molybdenum(VI) oxide (MoO3) (space group P6_3, no. 173), (10-10) plane strained biaxially by -1.2%
functional: r2SCAN+SOC
computed smallest direct gap: 2.870 eV
lab value: MoO3 (orthorhombic alpha-MoO3, Pnma): smallest direct gap 3.2 eV (nanostructure, diffuse reflectance spectroscopy)

Br1 H1 S1 Tl2 (space group P2_1/m, no. 11), +2% strain applied along the [100] axis
functional: HSE06
computed smallest direct gap: 2.531 eV

Ag1 As2 Sc3 Se2 (space group P-4m2, no. 115)
functional: rMS-RPBEl
computed smallest direct gap: 1.561 eV

half-Heusler TiIrAs (space group F-43m, no. 216)
functional: HSE06
computed smallest direct gap: 1.654 eV
hole mass (harmonic mean over directions): 0.423 m_e